Computed values

When BeCdGeS4 (I-4) is calculated with r2SCAN+D3(BJ), the calculated E_g is 2.70 eV.
When marcasite-type RuN₂ is calculated with optB88-vdW, the calculated E_g is 0.00 eV.
When BiAlO₂S (P4mm) is calculated with HSE, the calculated E_g is 3.04 eV.
When SbNO (Cc) ((001)-plane biaxial strain: +1%) is calculated with rev-vdW-DF2, the calculated E_g is 1.05 eV.
When Nb₃WS₈ (C2/m) is calculated with HSE06+D3(BJ), the calculated E_g is 0.00 eV.
We ran BLYP on CaSc₂HfO₆ (R-3) and found that its calculated E_g is 4.40 eV.
We ran HSE on Sn₆SiO₈ (F-43m) and found that its calculated E_g is 2.20 eV.
When Ba₃VSe₅ (I4/mcm) is calculated with EV93, the calculated E_g is 0.00 eV.
When Sc4SnO8 (C2/m) (on the lattice of Sc4GeO8) is calculated with DD-r2SCANH, the calculated E_g is 7.01 eV.
When In₂Se (P-3m1) ((11-20)-plane biaxial strain: -1.5%) is calculated with TM, the calculated E_g is 0.00 eV.
When ordered LiIn₀.₅Ga₀.₅Te₂ (I-4) is calculated with SCAN+rVV10, the calculated E_g is 1.95 eV.
We ran DD-r2SCANH on Ga4Se3S (P63mc) (-2.4% biaxial strain in the (0001) plane) and found that its calculated E_g is 2.55 eV.
We ran GGA-PBEsol on ZrPt₃Si₂ (P6/mmm) and found that its calculated E_g is 0.00 eV.
Experimentally, ZrO2 (P21/c) at ambient pressure has a band gap of 5.5 eV. We ran HSE on rutile-type ZrO₂ (P4₂/mnm) (under 6 GPa) and found that its calculated E_g is 5.25 eV.
We ran GGA-PBEsol on ordered Zr₀.₅Ti₀.₅Ni₂Si₂ (Cmmm) and found that its calculated E_g is 0.00 eV.
When ordered Mg₀.₄Zn₀.₆Se (I-4m2) is calculated with HSE, the calculated E_g is 2.80 eV.
We ran HSE on RbTlSiSe₃ (P1) and found that its calculated E_g is 2.61 eV.
We ran mBEEF on ordered CdSe₀.₅S₀.₂₅Te₀.₂₅ (Pm) and found that its calculated E_g is 0.91 eV.
We ran HSE03 on MgZnSe2 (P-4m2) (at 2 GPa) and found that its calculated E_g is 2.81 eV.
We ran M06-2X on PtPdSe4 (P21/c) and found that its calculated E_g is 3.59 eV.
We ran HSE03 on PdMg₅ (P-62m) and found that its calculated E_g is 0.00 eV.
When half-Heusler TiPdGe ((110)-plane biaxial strain: +0.75%) is calculated with GGA-PBEsol, the calculated E_g is 0.63 eV.
We ran HSE on CuNiSn₄ (P4/mmm) and found that its calculated E_g is 0.00 eV.
When LaPd2Al (Pmmn) is calculated with r²SCAN, the calculated E_g is 0.00 eV.
When KNa₂BiO₄ (I-42m) is calculated with DD-RSH-CAM, the calculated E_g is 4.88 eV.
We ran AM05 on TaCo₂Al (P4/mmm) and found that its calculated E_g is 0.00 eV.
We ran GGA-PBEsol on Ba₂MgH₆ (P-3m1) and found that its calculated E_g is 2.69 eV.
We ran TASK on FeB-type HfSi (Pnma) (+1.5% biaxial strain in the (100) plane, other dimensions held) and found that its calculated E_g is 0.00 eV.
We ran GGA-PBEsol on CaIrRh (Imma) and found that its calculated E_g is 0.00 eV.
We ran HISS on ordered In₀.₂₅Ga₀.₅Al₀.₂₅As (Amm2) and found that its calculated E_g is 1.65 eV.
We ran HSE on Y4C3 (I-43d) and found that its calculated E_g is 1.16 eV.
We ran r²SCAN on IrAgCu2 (P4/mmm) (at 10 GPa) and found that its calculated E_g is 0.00 eV.